Calculated properties

| formula | space group | system | method | remark | result | observed |
|---|---|---|---|---|---|---|
| GeSbSe | C2/m | - | rev-vdW-DF2 | - | net spin moment 0.00 μB per atom | - |
| ordered Mg₀.₇₅Cd₀.₂₅Te | P4̄m2 | - | r2SCAN+rVV10 | - | heat of formation -0.90 eV/atom | - |
| SrNiN | Pnma | - | r²SCAN | the magnetic order is undecided | maximum atomic magnetic moment μ_max 0.60 μ_B; μ_0M_s 0.07 T; Fermi-level spin polarization magnitude 15 %; energy by which FM order is favored over the best competing order -24 meV per magnetic atom | - |
| CuAlS2 | P-4m2 | carriers: holes | PBEsol, with HSE06's band energies | - | hole mobility along the highest-mobility axis (full matrix elements) 68 cm2/V·s; μp in the basal plane of a uniaxial (tetragonal, trigonal or hexagonal) crystal 54 cm2/V·s; μh along c (tetragonal, trigonal or hexagonal) 68 cm2/V·s; μW for holes 97 cm2/V·s; momentum relaxation time τm for holes 38 fs; magnitude of the Seebeck coefficient at a hole concentration of 10¹⁸ cm⁻³ in that model 520 μV K⁻¹ | - |
| Zr₂N | P3̄1m | (112̄1) surface plane | r²SCAN | - | work function φ 3.67 eV | - |
| MgNi₄O₈ | R3̄m | gap: HSE06, wavelength: 496, thickness: 200 | r2SCAN+U with independent particles and HSE06's gap | - | abs. coeff. (496 nm) 0.93 per μm; photovoltaic efficiency limit for an absorber thickness of 200 nm 7.3 %; IPA optical dielectric constant 6.59 | - |
| Mg₃TeSe₂ | Cc | temperature: 300, grain: 20, mass of: Mg, mass: 79.0 | Boltzmann equation in r2SCAN, with Mg's mass set to 79 | - | direction-averaged κL (20 nm grains, 300 K, r²SCAN phonon BTE, one element's mass changed) 2.20 W/mK | - |
| LuCo₃Be₂ | P6/mmm | (213̄2) surface plane | GGA-PBEsol | - | specific surface energy 2.58 J/m^2 | - |
| AgZn2AlTe4 | I-42m | - | r2SCAN+rVV10 | - | κL along a at 300 K (BTE, r2SCAN) 4.67 W/mK; r2SCAN lattice thermal conductivity κL in the b direction at 300 K from the phonon Boltzmann equation 4.67 W/mK; lattice thermal conductivity κL in the c direction at 300 K from the phonon BTE with the r2SCAN functional 4.08 W/mK; Λ50 at 300 K (phonon BTE, r2SCAN) 139.6 nm; κL (avg., isotopically pure, 300 K, r2SCAN-BTE) 4.53 W/mK; relative weight of four-phonon processes in the scattering of heat-conducting phonons at 300 K (r2SCAN Boltzmann transport) 22.0 % | - |
| Mn₅Co₆Ga | P3̄m1 | (011̄2) surface plane | r²SCAN | - | specific surface energy 2.48 J/m^2 | - |
| stillwellite-type LaSiBO₅ | P3₁21 | - | Boltzmann equation in the hybrid HSE06 | - | coherence fraction κC/κL at 300 K (HSE06, BTE) 8.81 %; HSE06 Boltzmann-transport lattice thermal conductivity anisotropy (highest/lowest direction) at 300 K 1.75; lattice contribution to the thermal conductivity at 300 K, minimized over direction (Boltzmann equation, HSE06 hybrid functional) 3.39 W/mK; mean relative phonon linewidth at 300 K (HSE06) 1.6 %; average lattice thermal conductivity at 300 K from the Boltzmann transport equation (HSE06) 4.24 W/mK | - |
| SrSnGeO₅ | C2/c | temperature: 300 | HSE06 | - | lattice thermal cond. κ_latt ∥ c (T = 300 K, HSE06, Boltzmann eq.) 3.60 W/mK | - |
| MgNi₂F₆ | P3̄1m | - | r2SCAN+U | - | heat of formation -2.79 eV/atom | - |
| Cs₂SnAs₂ | Ibam | - | r2SCAN+rVV10 | - | mean atomic volume 39.3 A^3/atom | volume 39.40 Å³/atom (diffraction) |
| orthorhombic dimolybdenum carbide | - | - | phonons alone in r2SCAN, at 300 K | - | electronic mean free path ℓ at T = 300 K from r²SCAN, with any spin–orbit coupling correction included 3.4 nm; r2SCAN electron-phonon resistivity at 300 K, SOC-corrected where applicable 34.51 μΩ·cm | - |
| HfTiZnN | P63mc | - | r²SCAN | - | calculated density 8.87 g/cm3; E_hull (compound itself excluded from the hull) 121 meV/atom; atomization energy per atom 5.40 eV/atom; Fermi-level density of states 0.42 per eV per atom | - |
| ScHf₄N₅ | R3̄m | - | Eliashberg theory (on r2SCAN's linear response, with PBEsol's spin-orbit correction) | - | Sommerfeld coefficient γ (r2SCAN, SOC-corrected where applicable) 10.68 mJ/(mol K²); superconducting transition temperature from anisotropic Eliashberg theory in r2SCAN, including any correction for spin-orbit coupling 8.5 K; electron-phonon coupling constant λ 0.73; isotropic Eliashberg Tc 7.9 K; relative width of the superconducting gap distribution on the Fermi surface in r2SCAN, with any spin-orbit coupling correction 42 %; defect-free London length λL calculated with r2SCAN, including the spin-orbit correction if any 35 nm | - |
| Nb3TeI7 | R3m | - | r2SCAN+rVV10 | - | modulus of elasticity in shear 16 GPa; tensile modulus 41 GPa | - |
| La₃ScO₆ | R3̄ | - | r²SCAN | - | mean atomic volume 16.5 A^3/atom | - |
| rock-salt lead sulfide | - | - | G0W0@r2SCAN (with r2SCAN's spin-orbit coupling added) | - | theoretical direct QP gap (G₀W₀+SOC) 0.42 eV; theoretical G0W0+SOC direct–fundamental gap difference 0.00 eV | - |
| double perovskite Sr₂LuBiO₆ | - | - | HSE06 | - | HSE06 lattice thermal conductivity in the a direction at 300 K from the phonon BTE 3.82 W/mK; lattice contribution to the thermal conductivity along b at 300 K (Boltzmann transport, HSE06 hybrid functional) 3.69 W/mK; lattice thermal cond. κ_latt ∥ c (T = 300 K, HSE06, Boltzmann eq.) 3.74 W/mK; phonon MFP at 50% of cumulative κL at 300 K from the HSE06 Boltzmann transport equation 38.5 nm; direction-averaged LTC in the isotopically pure limit at 300 K (phonon BTE at the HSE06 level) 3.82 W/mK; 4ph share of the total scattering rate of heat-carrying phonons at 300 K (HSE06 phonon BTE) 9.5 % | - |
| Hg₂CdSeS₂ | Cmc2₁ | - | r2SCAN+rVV10 | - | modulus of elasticity in shear 14 GPa; tensile modulus 38 GPa | - |
| Zr₂TaC₂ | C2/c | - | r²SCAN | - | net spin moment 0.00 μB per atom | - |
| ordered In₀.₁₂₅Al₀.₈₇₅As | F4̄3m | - | perturbation theory (r2SCAN) | - | high-frequency dielectric constant used as input to AMSET 8.6 | - |
| SrGaO(BO₃) | Ccc2 | - | r²SCAN | - | heat of formation -2.69 eV/atom | - |
| La₂IrCu | P2₁/m | - | r2SCAN, from the optical spectrum | - | conduction-electron plasma energy 3.96 eV | - |
| AlSiP | R3m | - | r²SCAN | - | calculated density 2.33 g/cm3; E_hull (compound itself excluded from the hull) 61 meV/atom; atomization energy per atom 4.33 eV/atom | - |
| zincospiroffite (Zn₂Te₃O₈) | - | - | HSE06 | - | theoretical minimum direct energy gap 4.83 eV; theoretical band gap in the presence of spin-orbit coupling 4.80 eV; calculated density 5.41 g/cm3; E_hull (compound itself excluded from the hull) -12 meV/atom | band gap 3.75 eV (single crystal, optical absorption) |
| Sc6TeO12 | R-3 | - | Boltzmann equation in r2SCAN | - | fractional contribution of intermode tunnelling to κph at T = 300 K from the phonon Boltzmann equation in r2SCAN 9.00 %; κph anisotropy ratio (max/min, 300 K, r2SCAN-BTE) 1.28; smallest principal value of the lattice thermal conductivity tensor at 300 K from the Boltzmann transport equation with r²SCAN 7.24 W/mK; ⟨Γ/ω⟩ (phonon BTE, r2SCAN, 300 K) 1.80 %; average lattice thermal conductivity at 300 K (r2SCAN) 7.92 W/mK | - |
| tetragonal silver gallium sulfide | - | bands: hse06, direction: fastest, kelvin: 300, field: 100, length: 50, deformation: 1.5 | ensemble Monte Carlo (on r2SCAN's valleys corrected by HSE06, with an input set by hand) | with an input chosen by hand | electron ⟨v⟩ over the first 50 nm travelled at F = 100 kV/cm 2.48 10⁷ cm/s; electron drift mobility in the field direction from Monte Carlo simulation 680 cm2/V·s | - |
| Sc₃PbS | Pnma | - | r²SCAN | - | heat of formation -1.11 eV/atom | - |
| Pt₄B | P4/nmm | - | r²SCAN | - | net spin moment 0.00 μB per atom | - |